{"compound": "CsPbI3", "space_group": "P4/mbm", "measured": "CsPbI3 (Pnma): volume 44.39 Å³/atom (293 K, diffraction)", "method": "PET-OMat-S+D3(BJ) (machine-learned potential)", "V/N [A^3/atom]": 48}
{"compound": "Cu₂CoNi", "space_group": "P2/m", "method": "GGA-PBEsol", "N(E) within ~0.2 eV of EF [states/eV per atom]": 1.061, "average vF [10⁵ m/s]": 2.508, "spin polarization near the Fermi level [%]": -64.75, "maximum atom-resolved spin moment [Bohr magnetons]": 1.668}
{"compound": "SnWSe₄", "space_group": "P2/m", "method": "rev-vdW-DF2", "V/N [A^3/atom]": 24}
{"compound": "Ag₃SBr", "space_group": "R3", "method": "vdW-DF-cx", "average electron effective mass [m_e]": 0.20}
{"compound": "InGa₃Sb₂As₂", "space_group": "Amm2", "method": "PBE+D3(BJ)", "V/N [A^3/atom]": 28}
{"compound": "ZrWO₅", "space_group": "I4mm", "method": "LDA+U", "remark": "doubtful", "directional harmonic mean hole mass ⟨1/mh*⟩⁻¹ [m_e]": 1.577}
{"compound": "hcp Al", "system": "+1.5% shear, axes [1-100] and [11-20]", "method": "GGA-PBEsol", "mean distance to the closest neighbouring atom [Å]": 2.822, "minimum distance from Al to its nearest neighbors [Å]": 2.822, "maximum distance from Al to its first-shell neighbors [Å]": 2.859}
{"compound": "chalcopyrite CuGaTe2", "space_group": "I-42d", "measured": "longitudinal speed of sound 3.985 km/s (polycrystal, ultrasonic pulse-echo), transverse speed of sound 2.115 km/s (polycrystal, ultrasonic pulse-echo), Debye temperature 183 K (chalcopyrite)", "method": "GGA-PBEsol", "C33 [GPa]": 79.75, "C44 [GPa]": 35.47, "VRH Poisson's ratio": 0.298, "vL (polycrystal) [km/s]": 3.922, "aggregate shear-wave velocity VS [km/s]": 2.103, "elastic Debye temperature θD [K]": 233.7}